Computed values

We ran DFT-PBE on AuZn₂Ge₂ [Ccc2] and found that its cell volume per atom is 19 A^3/atom. When SnGe₂SiO₈ [Pmm2] is calculated with DFT-PBEsol, the cell volume per atom is 10 A^3/atom. We ran DFT-PBE on ordered PtGe₀.₁₂₅Si₀.₈₇₅ [Cm] (-0.5% (010) biaxial strain) and found that its cell volume per atom is 16 A^3/atom. We ran DFT-PBEsol on cubic CaTiO₃ and found that its cell volume per atom is 11 A^3/atom. Experimentally, CaTiO3 (Pnma) has a volume of 11.18 Å³/atom (298 K, diffraction).